Q: What does DFT-HSE06 give for SnTe (space group P6_3/mmc)?
A: The density of states within about 0.2 eV of the Fermi energy is 0.137 states/eV per atom.

Q: What does BLYP give for the neutral N interstitial in AgAu2Pd9 (space group P4/mmm) (24-atom cell)?
A: The density of states within about 0.4 eV of the Fermi energy is 1.055 states/eV per atom.

Q: What does DFT-PBEsol give for N2TeU2 (space group I4/mmm)?
A: The volume per atom is 18.1 Å3/atom.
In experiments on it, the volume is 19.73 Å³/atom (diffraction).

Q: What does TASK give for EuGe3Pt (space group I4mm)?
A: The net spin moment is 1.35 Bohr magnetons per atom.
When it is measured, the saturation moment per atom is 1.3 μB (BaNiSn3-type tetragonal, single crystal, in a saturating field, 1.85 K, magnetisation).

Q: What does DFT-HSE06 give for CsLiO4Se (space group F-43m)?
A: The computed band gap is 6.18 eV.

Task: estimate the r2SCAN-L result for a neutral vacant Ti site (site 1 of 2) in GaSiTi6 (space group P-6m2) (24-atom cell, from the pure elements) (remark: doubtful: it includes the strain energy of another functional's geometry).
Answer: defect formation enthalpy ΔHf 1.67 eV

Task: estimate the rev-vdW-DF2+U result for Co substituting for Cu in wurtzite-stannite Cu2ZnGeS4 (space group Pmn21) (25% Co).
Answer: net magnetic moment of the simulation cell (spin only) 2 Bohr magnetons and maximum local spin moment 1.900 Bohr magnetons

Q: What does DFT-PBEsol give for the (100) facet of Ag2BaInMg (space group I-4m2) (9.0 Å film)?
A: The density of states within about 0.2 eV of the Fermi energy is 0.525 states/eV per atom.

Task: estimate the r2SCAN+SOC result for Ag2LaSn (space group P6_3/mmc).
Answer: density of states within about 0.4 eV of the Fermi energy 0.578 states/eV per atom

Task: estimate the DFT-PBEsol result for a neutral vacant O site (site 1 of 2) in La3LuO6 (space group R-3) (40-atom cell).
Answer: computed largest gap near EF 2.769 eV and computed occupied-unoccupied gap 0.874 eV

Q: What does DD-RSH-CAM give for P substituting for O in alpha-Ga2O3 (space group R-3c) (1 in 24)?
A: The computed largest gap near EF is 2.859 eV, the computed occupied-unoccupied gap is 2.859 eV, the net magnetic moment of the simulation cell (spin only) is 1 Bohr magnetons and the maximum local spin moment is 0.393 Bohr magnetons.
Experiment gives undoped Ga2O3 (α, corundum, R-3c) a band gap of 5.1 eV.

Q: What does DFT-r2SCAN give for the (100) surface of Si2CGe (space group Fmm2) (12.2 Å film)?
A: The EA is 4.09 eV.

Task: estimate the DFT-PBEsol result for the (10-11) facet of CoFe2Mn2 (space group R-3m) (4.2 Å film) (remark: doubtful).
Answer: net spin moment 1.36 Bohr magnetons per atom

Q: What does DFT-PBEsol give for ZrNi5B2 (space group Immm) (remark: without LO-TO splitting)?
A: The ω_max(Γ) is 569 cm⁻¹.

Q: What does DFT-PBEsol give for the (110) surface of Sc4RhPd3 (space group P4/mmm) (9.1 Å film)?
A: The E_vac − EF is 3.74 eV.

Task: estimate the DFT-r2SCAN result for CdHgSSe2Zn (space group P1).
Answer: Debye temperature from elastic constants 200.5 K

Task: estimate the PET-OMat-S (machine-learned potential) result for the (010) surface of PtNiCu2Al6 (space group Cm) (8.3 Å film).
Answer: γ_surf 1.29 J m⁻²

Q: What does DFT-PBEsol give for a Ba substitutional on K (next to 3 Bi and 6 K) in BiK2Rb (space group P-6m2) (1 in 12) (remark: doubtful)?
A: The energy of substitution is -0.37 eV.

Q: What does DFT-HSE06 give for CdZnS2 (space group I-42d)?
A: The computed lowest direct bandgap is 2.594 eV.

Q: What does DFT-PBEsol give for neutral antisite Ga on the Sb sublattice in Ga3Sb3Sc10 (space group P-62m) (32-atom cell, from the pure elements)?
A: The defect formation enthalpy ΔHf is 0.97 eV.

Task: estimate the DFT (LDA) result for the (100) surface of BaZn2Sb2 (space group P4/nmm) (5.0 Å film) (remark: doubtful: it includes the strain energy of another functional's geometry).
Answer: γ_surf 0.65 J m⁻²

Q: What does MGGAC give for CdS2Se4Zn5 (space group P31m)?
A: The me* is 0.20 m0.

Task: estimate the mBEEF result for a neutral vacant Ge site (next to 3 Si and 1 Sn) in Ge3Si7Sn4 (space group P1) (28-atom cell).
Answer: computed occupied-unoccupied gap 0.000 eV

Q: What does DFT-PBEsol give for Co3IrMg4Sn4 (space group I-42m)?
A: The bulk modulus B is 81 GPa.